Computed values

CdHgSe2 in P3m1 | PBEsol | unit-cell edge length a 4.327 Å | lattice parameter c 14.12 Å
Ir2ZnB2 in I4/mmm, tetragonal | PBEsol | average volume per atom 11.0 Å³/atom; vs experimental value: volume 11.08 Å³/atom (diffraction)